Crystal & Space group & Case & Theory & Remark & Result & experiment \\
\hline
HfTiVN3 & P3m1 & - & LDA & - & D(E) averaged from about 0.2 eV below to about 0.2 eV above E$_F$ 0.491 states/eV per atom & - \\
PtCoFe$_6$ & P4/mmm, #123 & - & GGA-PBEsol & - & D(E) averaged from about 0.2 eV below to about 0.2 eV above E$_F$ 0.636 states/eV per atom; spin polarisation in the vicinity of the Fermi level -38.57 %; G$_{Hill}$ 90.18 GPa; polycrystalline Young's modulus (Hill) 237.5 GPa; elastic constant C$_{11}$ 356.0 GPa; elastic constant C$_{12}$ 98.57 GPa & - \\
corundum-type Ti2O3 & R-3c & - & LDA & doubtful & D(E) averaged from about 0.2 eV below to about 0.2 eV above E$_F$ 0.414 states/eV per atom & - \\
NbMoHfSe$_6$ & P3m1, #156 & - & rev-vdW-DF2 & - & D(E) averaged from about 0.2 eV below to about 0.2 eV above E$_F$ 0.452 states/eV per atom & - \\
Ni$_2$Pt$_2$GeSi$_3$ & Pm, #6 & under biaxial strain of -1.6% in the (001) plane & r²SCAN & - & D(E) averaged from about 0.2 eV below to about 0.2 eV above E$_F$ 0.239 states/eV per atom & - \\
TiZrCr$_2$N$_4$ & Pmm2, #25 & [010] axis strained uniaxially by +0.5% & GGA-PBEsol & - & D(E) averaged from about 0.2 eV below to about 0.2 eV above E$_F$ 0.265 states/eV per atom; spin polarisation in the vicinity of the Fermi level -51.29 %; maximum atom-resolved spin moment 2.256 μ_B; ΔE vs. the undeformed cell 0.350 meV per atom; applied uniaxial stress (σ > 0 for tension) 2.526 GPa & - \\
Y2MnCoO6 & P-6m2 & +2% biaxial strain in the (11-20) plane & optB86b-vdW & not the ground state & D(E) averaged from about 0.2 eV below to about 0.2 eV above E$_F$ 0.413 states/eV per atom; spin polarisation in the vicinity of the Fermi level -69.23 %; maximum atom-resolved spin moment 3.497 μ_B & - \\
PtCo & P$\bar{6}$m2, #187 & lattice fixed to that of CoCu & GGA-PBE & - & D(E) averaged from about 0.2 eV below to about 0.2 eV above E$_F$ 0.819 states/eV per atom; mean carrier speed at the Fermi energy 4.566 10⁵ m/s; spin polarisation in the vicinity of the Fermi level -62.41 %; maximum atom-resolved spin moment 1.726 μ_B & PtCo (P4/mmm): ordered moment = 1.7 μB (for Co, on a powder) \\
Mn$_3$CoFe$_3$ & Cm, #8 & +1% (100) biaxial strain, out-of-plane dimension fixed & r²SCAN & doubtful & D(E) averaged from about 0.2 eV below to about 0.2 eV above E$_F$ 1.511 states/eV per atom; ΔE vs. the undeformed cell 4.354 meV per atom; mean in-plane normal stress in the tension-positive convention 6.734 GPa & - \\
MnSrSi$_2$ & I4/mmm, #139 & under 8 GPa & SCAN & doubtful & D(E) averaged from about 0.2 eV below to about 0.2 eV above E$_F$ 0.592 states/eV per atom & - \\
CuCoLa$_2$Sb$_4$ & P$\bar{4}$m2, #115 & under biaxial strain of -1.5% in the (001) plane & WC & - & D(E) averaged from about 0.2 eV below to about 0.2 eV above E$_F$ 0.700 states/eV per atom; spin polarisation in the vicinity of the Fermi level -34.10 % & - \\
Ni$_6$FeMn & P4/mmm, #123 & under biaxial strain of +0.5% in the (100) plane & GGA-PBEsol & - & D(E) averaged from about 0.2 eV below to about 0.2 eV above E$_F$ 0.761 states/eV per atom; spin polarisation in the vicinity of the Fermi level -33.94 %; maximum atom-resolved spin moment 3.215 μ_B; ΔE vs. the undeformed cell 0.473 meV per atom; mean in-plane normal stress in the tension-positive convention 1.362 GPa & - \\
CuInOS & R3m & - & GGA-PBE & - & D(E) averaged from about 0.2 eV below to about 0.2 eV above E$_F$ 0.246 states/eV per atom; mean carrier speed at the Fermi energy 3.426 10⁵ m/s & - \\
L12 InAg$_3$ & - & - & r²SCAN & - & D(E) averaged from about 0.2 eV below to about 0.2 eV above E$_F$ 0.284 states/eV per atom & - \\
TaZr$_2$C & P6$_3$/mmc, #194 & - & r²SCAN & - & D(E) averaged from about 0.2 eV below to about 0.2 eV above E$_F$ 0.854 states/eV per atom & - \\
AuAgIn3 & C2 & - & r2SCAN+rVV10 & doubtful & D(E) averaged from about 0.2 eV below to about 0.2 eV above E$_F$ 0.351 states/eV per atom & - \\
SnPtCuAg & F$\bar{4}$3m, #216 & - & WC & - & D(E) averaged from about 0.2 eV below to about 0.2 eV above E$_F$ 0.331 states/eV per atom; mean carrier speed at the Fermi energy 9.925 10⁵ m/s & - \\
ReMoS$_4$ & - & two-dimensional crystal & GGA-PBE & - & D(E) averaged from about 0.2 eV below to about 0.2 eV above E$_F$ 0.552 states/eV per atom & - \\
TiReS3Se & P3m1 & - & r²SCAN & - & D(E) averaged from about 0.2 eV below to about 0.2 eV above E$_F$ 0.515 states/eV per atom; spin polarisation in the vicinity of the Fermi level 71.47 %; maximum atom-resolved spin moment 0.489 μ_B & - \\
ordered Si$_{1.5}$Ge$_{0.5}$C & P3m1, #156 & under 4 GPa & GGA-PBEsol & - & D(E) averaged from about 0.2 eV below to about 0.2 eV above E$_F$ 0.250 states/eV per atom & - \\
BiScInI & P$\bar{6}$m2, #187 & - & GGA-PBE & - & D(E) averaged from about 0.2 eV below to about 0.2 eV above E$_F$ 0.602 states/eV per atom & - \\
Ti$_2$SrBaS$_6$ & P$\bar{6}$m2, #187 & - & LDA & doubtful & D(E) averaged from about 0.2 eV below to about 0.2 eV above E$_F$ 0.234 states/eV per atom & - \\
TaTiBa$_2$O$_6$ & P4/mmm, #123 & - & r²SCAN & - & D(E) averaged from about 0.2 eV below to about 0.2 eV above E$_F$ 0.218 states/eV per atom & - \\
TiZr$_2$HfN$_4$ & C2/m, #12 & [001] axis strained uniaxially by -1% & GGA-PBEsol & - & D(E) averaged from about 0.2 eV below to about 0.2 eV above E$_F$ 0.357 states/eV per atom; ΔE vs. the undeformed cell 1.263 meV per atom; applied uniaxial stress (σ > 0 for tension) -3.627 GPa & - \\